Computed values

Formula, Space group, Case, experimental value, Theory, Result
cubic Li7In, Fm-3m, -, -, r²SCAN with the coupling to phonons, Sommerfeld coefficient γ in r2SCAN 12.80 mJ/(mol K²)
OsSbS, P21/c, -, -, r2SCAN meta-GGA, "ratio of the lattice thermal conductivity in r2SCAN at 300 K in the best direction to that in the worst 1.4; lattice thermal conductivity in r2SCAN at 300 K in the worst direction 24.34 W/(m K); mean width of the phonons, as a share of their frequency, in r2SCAN at 300 K 0.3 %; lattice thermal conductivity in its best direction at 300 K by the Boltzmann equation in r2SCAN 33.03 W/(m K); free path beyond which half of the heat is carried at 300 K by the Boltzmann equation in r2SCAN 128.3 nm; mean lattice thermal conductivity with one isotope of each element at 300 K by the Boltzmann equation in r2SCAN 29.37 W/(m K)"
tetragonal LiMgIn2, I4/mmm, "wavelength: 300, thickness: 10", -, DFT (PBEsol), least plasma energy over polarisations 7.70 eV; reflectance at 300 nm 77 %; plasmonic quality −ε1/ε2 at 300 nm 2.16; lightness L* 87; redness a* 1; yellowness b* -1
tetragonal LiBa2AgO4, I4/mmm, -, -, "G0W0@r²SCAN, before the exciton", "calculated band gap by G0W0, before the exciton 2.72 eV"
monoclinic CsAg3S2, C2/m, -, -, r²SCAN+rVV10, density 6.08 g/cm³; energy above competing phases -17 meV/atom; cohesive energy 3.25 eV/atom
hexagonal Mg6AuSb2, P63/mcm, -, -, r2SCAN meta-GGA, density 4.62 g/cm³; energy above competing phases 439 meV/atom; cohesive energy 2.13 eV/atom; states at Fermi level 0.43 per eV per atom
rhombohedral KSb(BO3)2, R-3, "gap: HSE06, wavelength: 589, thickness: 500", -, "r²SCAN with independent particles and HSE06's gap, at long wavelengths", long-wave refractive index by independent particles 1.65; long-wave birefringence by independent particles 0.084
rhombohedral SrAg4Sb2, R-3m, -, "volume 23.19 Å³/atom (295 K, diffraction)", r²SCAN+rVV10, volume 23.0 Å³/atom
Rh2PtBe4, I4/mmm, -, -, r²SCAN+rVV10, net magnetic moment 0.00 μB/atom
NbSbHS2, P-6m2, -, -, vdW-DF-cx, net magnetic moment 0.00 μB/atom
tetragonal YSn4As5, I4/m, -, -, r2SCAN meta-GGA, net magnetic moment 0.00 μB/atom
Li2TeO4, Cmmm, -, -, r2SCAN meta-GGA, formation energy -1.61 eV/atom